First-principles data

At the Vashishta (force field) level, ZB indium phosphide (pressurized to 1.5 GPa) shows a volume of 24.8 Å³/atom. Measurements on InP (F-43m) at ambient pressure find a volume of 25.41 Å³/atom (diffraction).